Experiment gives CoGe (P213) a = 4.639 Å (cubic B20 (FeSi type), 300 K, powder x-ray diffraction). Experiment gives CoGe (Ni3Sn4 type, C2/m) a density of 8.24 g/cm³ (pycnometric). At the r2SCAN meta-GGA level, B20 CoGe (P213) shows a lattice parameter along the a axis of 4.579 angstrom, a ρ of 9.104 g/cm^3, an average nearest-neighbor distance ⟨dNN⟩ of 2.357 angstrom and a mean nearest-neighbour (NN) distance of cobalt for a coordination number of 13 of 2.619 angstrom. According to r2SCAN meta-GGA, monoclinic BaLaF5 (C2/c, #15) has a lattice parameter along the a axis of 4.532 angstrom, a lattice constant b of 16.77 angstrom and a c of 6.095 angstrom. According to r2SCAN meta-GGA, the point defect As(P) in monoclinic ScAgP2O7 (C2, #5) (on 1 of 6 sublattice sites) has a lattice parameter along the a axis of 6.855 angstrom, a lattice constant b of 8.551 angstrom, a c of 4.701 angstrom, an average of the 4 shortest interatomic distances from the doping site of 1.687 angstrom and a ΔV_atom/V_atom of 1.689 %. When Sr2Sb2O7 (Imma) is measured, a = 7.456, b = 10.371, c = 7.686 Å (powder, on the paper's own axes). According to HSE06 hybrid DFT, weberite strontium pyroantimonate has a lattice parameter along the a axis of 7.468 angstrom, a lattice constant b of 10.39 angstrom and a c of 7.703 angstrom. According to r2SCAN meta-GGA, the point defect In(Al) (9-fold site) in tetragonal RuAl3 (P42/mnm, #136) (on 1 of 24 sublattice sites) has a lattice parameter along the a axis of 6.497 angstrom, a c of 6.630 angstrom, an average of the 9 shortest interatomic distances from the doping site of 2.913 angstrom and a ΔV_atom/V_atom of 1.381 %. According to r2SCAN meta-GGA, the point defect Sn(Al) (site 1 of 4) in monoclinic Al2BP3 (Cm, #8) (on 1 of 24 sublattice sites) has a lattice parameter along the a axis of 18.92 angstrom, a lattice constant b of 3.632 angstrom, a c of 6.415 angstrom, an average of the 4 shortest interatomic distances from the doping site of 2.452 angstrom and a ΔV_atom/V_atom of 0.477 %. At the r2SCAN meta-GGA level, triclinic In3Ga4AsSb6 (P1, #1) shows a lattice parameter along the a axis of 4.418 angstrom, a lattice constant b of 7.642 angstrom and a c of 13.28 angstrom. According to r2SCAN meta-GGA, tetragonal TaVW4Mo2 (P-4m2, #115) has a lattice parameter along the a axis of 4.466 angstrom, a c of 6.326 angstrom, a ρ of 15.25 g/cm^3, an average nearest-neighbor distance ⟨dNN⟩ of 2.727 angstrom and a mean nearest-neighbour (NN) distance of tungsten for a coordination number of 8 of 2.737 angstrom. According to r2SCAN meta-GGA, cubic AgCu4Sn (F-43m, #216) has a lattice parameter along the a axis of 6.984 angstrom. At the r2SCAN meta-GGA level, tetragonal TiTaWRu (P4mm, #99) shows a lattice parameter along the a axis of 3.148 angstrom and a c of 6.348 angstrom. According to r2SCAN meta-GGA, the point defect Nb(Sn) in diamond cubic tin (with 6.25% niobium) has a lattice parameter along the a axis of 6.547 angstrom, an average of the 4 shortest interatomic distances from the doping site of 2.765 angstrom and a ΔV_atom/V_atom of -0.906 %. At the DFT (PBEsol) level, the point defect Fe(Ni) (site 2 of 3) in trigonal Co3Pd2Ni3 (P3m1, #156) (with 16.7% iron) shows a lattice parameter along the a axis of 2.567 angstrom, a c of 16.38 angstrom, an average of the 12 shortest interatomic distances from the doping site of 2.562 angstrom and a ΔV_atom/V_atom of 0.392 %.